Computed values

Formula  Symmetry  System  Theory  Remark  Highest phonon wavenumber at q = 0 (without LO–TO splitting) [cm^-1]  expt.
rock salt cesium chloride  Fm-3m  at 3 GPa  GGA-PBE  without LO-TO splitting  130  CsCl (Pm-3m): highest zone-centre phonon = 101 cm⁻¹ (film, far-infrared transmission)
Ba2ZrSnO6  P4/mmm  -  SevenNet-0 (machine-learned potential)  without LO-TO splitting  708  -
InTl2GaSe4  P2/m  -  PET-OMat-S (machine-learned potential)  without LO-TO splitting  180  -
ordered AlP0.25As0.75  P3m1  -  PET-OMat-S (machine-learned potential)  without LO-TO splitting  423  -
tetragonal BaTiO3  P4mm  +1.5% biaxial strain in the (001) plane  GGA-PBEsol  without LO-TO splitting  496  unstrained BaTiO3 (tetragonal perovskite, P4mm): highest zone-centre phonon = 520 cm⁻¹ (powder, 300 K, Raman spectroscopy)
C15 NaAu2  -  -1.5% biaxial strain in the (001) plane, other dimensions held  GGA-PBE  without LO-TO splitting  205  -
InSn  P63/mmc  -  WC  without LO-TO splitting  124  -
wurtzite indium antimonide  P63mc  +1.2% biaxial strain in the (11-20) plane  PET-OMAD-S+D3(BJ) (machine-learned potential)  without LO-TO splitting  179  unstrained InSb (zinc blende, F-43m): highest zone-centre phonon = 180 cm⁻¹ (Raman spectroscopy)
InTe  R3m  -  r²SCAN+D3(BJ)  without LO-TO splitting  206  -
YScGaN3  Cmmm  -  PET-OMat-S (machine-learned potential)  without LO-TO splitting  710  -
InF3 (indium fluoride)  Pm-3m  on the lattice of ScF3  LDA  doubtful; without LO-TO splitting  723  -
Bi2SeTe2  -  two-dimensional structure  PET-OMAD-S (machine-learned potential)  without LO-TO splitting  172  -
MgAg2Au  Fm-3m  -  PET-OMAD-S (machine-learned potential)  without LO-TO splitting  223  -
omega-phase titanium  -  +3% biaxial strain in the (10-10) plane, other dimensions held  GGA-PBE  without LO-TO splitting  201  -
ordered Sn0.25Si0.75O2  C2  -  rigid-ion Morse (force field)  without LO-TO splitting  1057  -
SnZnS2  Pm  -  rVV10  without LO-TO splitting  298  -
cubic cobalt monogermanide  -  -  AM05  without LO-TO splitting  301  -
Cd2SnSiN4  Pc  -  MACE-MPA-0 (machine-learned potential)  without LO-TO splitting  750  -
LiRhAl2  Fm-3m  -  PET-OMat-S (machine-learned potential)  without LO-TO splitting  437  -
B3 beryllium selenide  -  +2% uniaxial strain along [110], other dimensions held  GGA-PBEsol  without LO-TO splitting  502  BeSe (F-43m): highest zone-centre phonon = 501 cm⁻¹ (film, Raman scattering)
L12 ZrIr3  Pm-3m  +1% biaxial strain in the (001) plane, other dimensions held  GGA-PBE  doubtful: differences from other cells or methods may come from unequal k-meshes, smearings or other settings; without LO-TO splitting  191  -
Li8Te3O  Pm-3m  -  RPBE  without LO-TO splitting  465  -
Ga4P2AsSb  R3m  -  GGA-PBE  without LO-TO splitting  343  -
Al3As2Sb  I-4m2  -  PET-OMAD-S (machine-learned potential)  without LO-TO splitting  359  -